First-principles data

1. trigonal Ag9Sn5 (space group No. 156): PBEsol enthalpy of formation 0.09 eV/atom
2. Hf3NbO8 (space group Amm2): SevenNet-0 (machine-learned potential) enthalpy of formation -3.21 eV/atom
3. rhombohedral TiC (space group No. 160): PBEsol enthalpy of formation 0.03 eV/atom [measured: TiC (NaCl type, Fm-3m): formation enthalpy -185 kJ/mol (298 K)]
4. tetragonal TaGe2 (space group No. 139): PET-OMat-S (machine-learned potential) enthalpy of formation -0.17 eV/atom
5. rhombohedral Li8WO6 (space group No. 148): LDA enthalpy of formation -2.14 eV/atom
6. trigonal AlBNSb (space group No. 156): LDA enthalpy of formation -0.33 eV/atom
7. AgCu2Co2 (space group R3m): PET-OMat-S (machine-learned potential) enthalpy of formation 0.25 eV/atom
8. tetragonal YHf2TaO8 (space group No. 82): PBEsol enthalpy of formation -3.46 eV/atom
9. rhombohedral GeBi2Se2Te2 (space group No. 166): MACE-MPA-0 (machine-learned potential) (remark: doubtful: it includes the strain energy of another functional's geometry) enthalpy of formation -0.05 eV/atom
10. rhombohedral Cd2SSe (space group No. 166): PBE enthalpy of formation -0.50 eV/atom
11. orthorhombic WTiO4 (space group No. 65): r2SCAN (remark: doubtful: it includes the strain energy of another functional's geometry) enthalpy of formation -2.62 eV/atom
12. tetragonal CuGaTi2Se6 (space group No. 123): LDA (remark: doubtful: it includes the strain energy of another functional's geometry) enthalpy of formation -0.17 eV/atom
13. rhombohedral Pb2ZrTiO6 (space group No. 160): PBEsol (remark: doubtful: it includes the strain energy of another functional's geometry) enthalpy of formation -2.44 eV/atom
14. monoclinic HfPtS4 (space group No. 10): optB88-vdW enthalpy of formation -1.11 eV/atom
15. rhombohedral Ge5Se2Te3 (space group No. 166): r2SCAN enthalpy of formation -0.04 eV/atom
16. monoclinic Pt3CoB4 (space group No. 6): PBE (remark: doubtful: it includes the strain energy of another functional's geometry) enthalpy of formation -0.03 eV/atom
17. cubic NiGe (space group No. 216): PBEsol enthalpy of formation 0.31 eV/atom
18. rock-salt SnSe: PET-OMAD-S (machine-learned potential) enthalpy of formation -0.45 eV/atom [measured: SnSe (Pnma): formation enthalpy -89.96 kJ/mol]
19. rhombohedral AgLiSb2F12 (space group No. 166): PBE+D3(BJ) (remark: doubtful: it includes the strain energy of another functional's geometry) enthalpy of formation -2.11 eV/atom
20. Ni8CN (space group P4/mmm): r2SCAN (remark: doubtful: it includes the strain energy of another functional's geometry) enthalpy of formation 0.15 eV/atom
21. Ca2TiZrO6 (space group P4/mmm): r2SCAN enthalpy of formation -3.37 eV/atom
22. hexagonal K3Gd3AlAs4 (space group No. 186): PBE+U enthalpy of formation -0.67 eV/atom
23. tetragonal Re3Mn3In2C2 (space group No. 115): PET-OMat-S (machine-learned potential) (remark: not the ground state) enthalpy of formation 0.18 eV/atom
24. Li2NbBiO6 (space group R3): SevenNet-l3i5 (machine-learned potential) enthalpy of formation -1.80 eV/atom
25. tetragonal In3GaAs2Bi2 (space group No. 115): LDA (remark: doubtful: it includes the strain energy of another functional's geometry) enthalpy of formation -0.03 eV/atom
26. cubic InCoF4 (space group No. 215): PBEsol enthalpy of formation -1.67 eV/atom
27. Hf4GaN3 (space group P63/mmc): PBEsol enthalpy of formation -1.64 eV/atom
28. Co8GeSi7 (space group Cm): r2SCAN (remark: doubtful: it includes the strain energy of another functional's geometry) enthalpy of formation -0.37 eV/atom
29. trigonal Al3As2Sb (space group No. 156): PET-MAD-S 1.6 (machine-learned potential) enthalpy of formation -0.46 eV/atom
30. In3GaSe2S2 (space group P3m1): PET-MAD-S 1.6+D3(BJ) (machine-learned potential) enthalpy of formation -0.69 eV/atom
31. monoclinic RuNiGeSi (space group No. 6): MS2 (remark: doubtful: it includes the strain energy of another functional's geometry) enthalpy of formation -0.40 eV/atom
32. hexagonal TiCu (space group No. 187): PBEsol enthalpy of formation 0.10 eV/atom [measured: TiCu (P4/nmm): formation enthalpy -22.25 kJ/mol (calorimetry)]